First-principles data

In1 La1 O4 Pd1 (space group I4mm, no. 107), under 8 GPa
functional: DFT (PBE)
relative change in volume ΔV/V_0: -5.520 %

N2 O1 Ti2 (space group Cmc21, no. 36)
functional: r2SCANh
computed minimum direct energy gap: 3.211 eV

O2 Sn1 (space group P6222, no. 180)
functional: DFT (PBEsol)
ρ: 3.691 g cm⁻³
mean distance to the closest neighbouring atom: 1.934 Å
lattice parameter a: 5.973 Å
lattice parameter c: 6.583 Å
⟨d⟩ from the Sn site to its 4 NNs: 1.934 Å
measured: O2 Sn1 (cassiterite, P42/mnm): density 6.99 g/cm³ (gem-quality mineral)

ordered Mg2Ge0.5Si0.5O4 (space group P3m1, no. 156), +0.8% [0001] uniaxial strain
functional: DFT (r2SCAN)
m_h* (harmonic average over directions): 3.991 m_0
E(ε) − E(0): 0.611 meV atom⁻¹
applied uniaxial stress (σ > 0 for tension): 2.574 GPa

MgZn3O4 (space group Pmm2), at 10 GPa
functional: DFT (PBEsol)
electron band mass: 0.21 m_0

gamma′-Ni3Al
functional: vdW-DF
remark: without LO-TO splitting
highest phonon wavenumber at q = 0 (without LO–TO splitting): 305 1/cm

L10 FePd (space group P4/mmm, no. 123), under 2.5 GPa
functional: DFT (PBE)
magnetic moment: 1.65 μB/atom
measured: FePd (alloy, Fm-3m) at ambient pressure: saturation moment per atom 1.685 μB (magnetic induction)

ordered W0.5Mo0.5S2, 2D sheet, in the WMoSe4 lattice
functional: DFT (PBEsol)
computed minimum direct energy gap: 1.407 eV